DFT results

At the CHGNet 0.3.0 (machine-learned potential) level, Pb2ZrSnO6 (R3m) (at 7.5 GPa) shows a cell volume per atom of 14 Å3/atom.
According to DFT (PBE), fcc Cu (-0.8% uniaxial strain along [110]) has a cell volume per atom of 12 Å3/atom. In the lab, unstrained Cu (Fm-3m) shows a volume of 11.81 Å³/atom (diffraction).
At the PET-OMat-S (machine-learned potential) level, Li2NiMn3O8 (R-3m) (remark: not the ground state) shows a cell volume per atom of 10 Å3/atom.
At the PET-MAD-S 1.6 (machine-learned potential) level, Pt4SiGe3 (Pm) (-0.5% biaxial strain in the (100) plane) shows a cell volume per atom of 16 Å3/atom.
According to WC, ReWO₆ (P4/mmm) (-1.5% biaxial strain in the (110) plane) has a cell volume per atom of 13 Å3/atom.
At the PW91 level, Na2ZnMnO4 (P-6m2) shows a cell volume per atom of 13 Å3/atom.
According to GFN1-xTB (tight binding), SnSi₁₁ (P3m1) (-0.75% biaxial strain in the (0001) plane) has a cell volume per atom of 22 Å3/atom.
At the vdW-DF-C09 level, LiH2N (Pccn) shows a cell volume per atom of 7 Å3/atom. As measured, LiH2N (I-4) has a volume of 8.15 Å³/atom (diffraction).
At the DFT (PBE) level, Sn₂LaBaO₆ (R32) (at 6 GPa) shows a cell volume per atom of 14 Å3/atom.
According to DFT (PBE), zincblende GaSb (F4̄3m) (-1% biaxial strain in the (001) plane) has a cell volume per atom of 30 Å3/atom.
At the rev-vdW-DF2 level, Fe3CoTe4 (P-4m2) (-3% biaxial strain in the (001) plane) shows a cell volume per atom of 21 Å3/atom.
According to MS2, PbTlI₃ (Pm3̄m) (at 4 GPa) has a cell volume per atom of 41 Å3/atom. Experimentally, PbTlI3 (Cmcm) at ambient pressure has a volume of 40.81 Å³/atom (diffraction).
According to MACE-MPA-0 (machine-learned potential), Zn₃P₂O₈ (C2/c) (+2.4% uniaxial strain along [001]) has a cell volume per atom of 14 Å3/atom. Measurements on unstrained Zn3P2O8 (C2/c) find a volume of 12.80 Å³/atom (diffraction).
According to DFT (r2SCAN), ordered Hf₀.₂₅Zr₀.₇₅O₂ (Immm) has a cell volume per atom of 13 Å3/atom.
According to GFN1-xTB (tight binding), R8 Ge has a cell volume per atom of 22 Å3/atom. In the lab, Ge (Fd-3m) shows a volume of 22.64 Å³/atom (298 K, diffraction).
According to PW91, NaCl-type CdSe (+2.4% uniaxial strain along [111]) has a cell volume per atom of 24 Å3/atom. Experiment gives unstrained CdSe (P63mc) a volume of 28.05 Å³/atom (diffraction).